| Crystal | Symmetry | Case | measured | Theory | V/N [Å³ per atom] |
|---|---|---|---|---|---|
| Pd3Te4 | C2/m | - | - | optB86b-vdW | 23.4 |
| FeB-type YNi | Pnma | - | volume 20.34 Å³/atom (diffraction) | r²SCAN | 20.1 |
| NaCl-type ThC | - | spin-unpolarized | - | r²SCAN | 19.3 |
| Ni5B3 | I4/mcm | - | - | r²SCAN | 8.4 |